At the HSE06+D3(BJ) level, TiZr2S5Se (Cm) (-1.5% biaxial strain in the (001) plane) shows a theoretical direct gap E_g,dir of 1.290 eV and a median of the optical transition energies of 4.061 eV.
According to r²SCAN0, CaSr2Br6 (C2/m, #12) (-0.75% [001] uniaxial strain) has a theoretical direct gap E_g,dir of 6.505 eV.
According to rev-vdW-DF2, SbPOCl8 (Pnma) (at 1.5 GPa) has a theoretical direct gap E_g,dir of 1.876 eV.
At the HSEsol level, ordered Rb0.5Li0.5HBrCl (C2, #5) (-1.2% [010] uniaxial strain) shows a theoretical direct gap E_g,dir of 5.540 eV.
At the HSE06 level, B2PAs (I-42d, #122) (+1.6% [001] uniaxial strain) shows a theoretical direct gap E_g,dir of 2.193 eV, a direction-averaged hole mass m_h (harmonic mean) of 0.256 m_e, an energy relative to the unstrained structure of 2.968 meV/atom and a tension-positive uniaxial stress of 4.848 GPa.
According to MN12-SX, potassium tetrathioarsenate (I-43m, #217) (lattice fixed to that of Rb3AsS4) has a theoretical direct gap E_g,dir of 3.397 eV and a direction-averaged hole mass m_h (harmonic mean) of 1.762 m_e.
At the HSE06 level, Ta2S5 (C2/c) shows a theoretical direct gap E_g,dir of 1.171 eV.
According to GW (G₀W₀@HSE06), Na4CdAs2 (R-3m) has a theoretical direct gap E_g,dir of 1.775 eV.
At the LDA level, TiLi4S4 (I-42m, #121) shows a theoretical direct gap E_g,dir of 2.741 eV.
According to DD-r²SCANH, ordered In0.75Al0.25P0.75As0.25 (P3m1, #156) ((0001) biaxial strain, ε = -1.5%) has a theoretical direct gap E_g,dir of 1.490 eV.
According to HSE06, ordered TiFeCoAl0.5Ga0.5 (P-4m2, #115) (lattice fixed to that of Ti2Fe2Ir2AlGa) has a theoretical direct gap E_g,dir of 1.201 eV.
According to r2SCAN, AgAlS2 (Ama2) has a theoretical direct gap E_g,dir of 0.729 eV. Measurements on AgAlS2 (I-42d) find a band gap of 3.13 eV (single crystal, room-temperature gap).
At the HSE06 level, Al5Ga2Sb7 (R3m, #160) (+2% equibiaxial strain in (0001), other strain components zero) shows a theoretical direct gap E_g,dir of 0.940 eV.
At the HSE06 level, BiAlPb2O6 (I4/m, #87) shows a theoretical direct gap E_g,dir of 2.244 eV.
According to r²SCAN+D3(BJ), In4Ga2Te3Se3 (P3m1) (at 4 GPa) has a theoretical direct gap E_g,dir of 0.817 eV.
According to HSE06, SrGaTaO5 (C2/c) (+1.5% uniaxial strain along [010]) has a theoretical direct gap E_g,dir of 5.233 eV, an energy relative to the unstrained structure of 1.955 meV/atom and a tension-positive uniaxial stress of 3.214 GPa.
According to PBEsol, monoclinic zirconium(IV) oxide (P21/c, #14) (+1.5% [010]/[100] shear strain) has a theoretical direct gap E_g,dir of 3.625 eV. Experiment gives unstrained ZrO2 (monoclinic, P21/c) a smallest direct gap of 5.3 eV (electron energy loss spectroscopy).
At the HSE06 level, AlY3O6 (R-3, #148) (under an applied pressure of 9 GPa) shows a theoretical direct gap E_g,dir of 6.401 eV.
At the PBEsol level, InAgOS (P21/c, #14) shows a theoretical direct gap E_g,dir of 0.270 eV.
According to r²SCAN+D3(BJ), C3H5NTe2 (P-1, #2) (under an applied pressure of 2 GPa) has a theoretical direct gap E_g,dir of 2.011 eV.
According to LDA, defect chalcopyrite cadmium aluminum selenide has a theoretical direct gap E_g,dir of 2.050 eV. In experiments on it, the band gap is 3.08 eV (13 K, optical energy gap).
At the rVV10 level, XeN2O4F2 (P-1, #2) shows a theoretical direct gap E_g,dir of 2.291 eV.
According to rVV10, Fe2As2N3Br3 (P1, #1) has a theoretical direct gap E_g,dir of 0.458 eV.
According to TASK, 3R-copper(I) gallium oxide (+1.5% [11-20] uniaxial strain) has a theoretical direct gap E_g,dir of 2.529 eV. Experimentally, CuGaO2 (Pna21) has an optical gap of 1.47 eV (at an unstated temperature, by diffuse reflectance, on a powder).
At the HSE06+D3 level, C2H7N3O2 (P-1) shows a theoretical direct gap E_g,dir of 5.226 eV and a direction-averaged hole mass m_h (harmonic mean) of 3.560 m_e.
At the HSE06 level, ordered ZrMo1.5W0.5O8 (P1, #1) (+1% equibiaxial strain in (001), other strain components zero) shows a theoretical direct gap E_g,dir of 4.457 eV.
At the r²SCAN+D3(BJ) level, Zn6CdSe7 (R3m, #160) ((0001) biaxial strain, ε = +1.5%) shows a theoretical direct gap E_g,dir of 1.492 eV.
According to GFN1-xTB (tight binding), moissanite-6H (carborundum) (+0.75% [1-100]/[11-20] shear strain) has a theoretical direct gap E_g,dir of 2.949 eV. In experiments on unstrained SiC (cubic, F-43m), the smallest direct gap is 6.0 eV (300 K).
According to vdW-DF-C09, lanthanum lutetium oxide (P3m1, #156) ((11-20) biaxial strain, ε = -1.6%) has a theoretical direct gap E_g,dir of 4.295 eV. As measured, unstrained LaLuO3 (perovskite, Pnma) has an optical gap of 5.6 eV.
According to HSE12, hafnium(IV) oxide (P42/nmc, #137) (-1.6% [110] uniaxial strain) has a theoretical direct gap E_g,dir of 6.860 eV. Experimentally, unstrained HfO2 (phase not stated) has a smallest direct gap of 5.9 eV.
According to ωB97X, RhBa3C3N3 (P63/m, #176) (under an applied pressure of 8 GPa) has a theoretical direct gap E_g,dir of 6.084 eV.
According to HSE06@PBE, AlGa2PAs2 (Imm2, #44) ((010) biaxial strain, ε = -3%) has a theoretical direct gap E_g,dir of 1.768 eV.